Calculated properties

According to r2SCAN, hexagonal LaMg3Pd2 (P6/mmm, hexagonal) has a saturation magnetization of 0.044 T and a spin polarization at E_F of 4 %.

At the r2SCAN+SOC level, orthorhombic Fr2HfS3 (Cmcm, orthorhombic) shows a valence-band spin splitting of 0.00 meV, a VB spin-splitting coefficient α of 0.00 eV Å, a conduction band spin-splitting energy of 0.00 meV and a CB spin-splitting coefficient α of 0.00 eV Å.

At the r2SCAN level, tetragonal AgZn (I41/amd, tetragonal) shows an orbital-resolved DOS at E_F for Ag 4d (eV⁻¹ per Ag atom) of 0.027 and an orbital-resolved DOS at E_F for Zn 3d (eV⁻¹ per Zn atom) of 0.004.

At the r2SCAN shifted to the HSE06 gap level, monoclinic Cs2Mo7O22 (C2/c, monoclinic) shows a n (E ∥ b, λ = 589 nm) of 2.11, a refractive index for 589 nm light polarised parallel to the a-axis of 2.11 and an index of refraction at 589 nm for light polarized perpendicular to the ab-plane of 2.18.

According to r2SCAN, tetragonal Rh3As2 (P-4m2, tetragonal) has a colour parameter L* of 79, an a* coordinate in CIELAB color space of -1, a yellowness (b*) of 1 and a C* value in CIELAB color space of 1.

At the r2SCAN+rVV10 level, C18H20Li2O12 (P-1) shows a bulk modulus of 17 GPa.

According to r2SCAN, orthorhombic ScPt2In2 (Pmmn, orthorhombic) has an avg. Bader charge (Sc) of 1.68 e, an avg. Bader charge (Pt) of -1.42 e and an avg. Bader charge (In) of 0.58 e.

At the r2SCAN level, orthorhombic Ti2Au2Ga (Cmmm, orthorhombic) shows a density of states at the Fermi level with spin-orbit coupling of 0.55 per eV per atom.

According to r2SCAN, orthorhombic TiPt3 (Pmmn, orthorhombic) has an atomic volume of 15.1 A^3/atom. In the lab, TiPt3 (P-3m1) shows a volume of 14.61 Å³/atom (diffraction).

According to HSE06, triclinic Li2PbPuBr8 (P-1, triclinic) has a calculated band gap E_g of 1.44 eV.

According to r2SCAN+rVV10, Ba2SrSnN (P4/mmm) has a total magnetic moment per atom of 0.16 Bohr magnetons per atom.

According to r2SCAN, orthorhombic Ca6InSi2 (Immm, orthorhombic) has a number of interstitial electrons per formula unit of 0.60.

At the r2SCAN+SOC level, monoclinic C11H11F3O4 (C2, monoclinic) shows a valence-band spin splitting of 0.00 meV and a conduction band spin-splitting energy of 0.00 meV.

According to r2SCAN, TbSnGe (Cmcm) has a bulk modulus of 72 GPa.

At the r2SCAN shifted to the HSE06 gap level, triclinic Ge7Si9 (P1, triclinic) shows a refractive index at 589 nm in a direction 39° from the b axis of 4.10, a refractive index n for 589 nm light polarised at 26° to the c axis of 4.11 and a RI at 589 nm (vibration direction 17° from a) of 4.11.

According to r2SCAN, LaIn (P4/mmm) has a spectral extent of optical hyperbolicity of 0.00 eV and a mean ε2 over 800–2500 nm (interband only, no Drude term) of 32.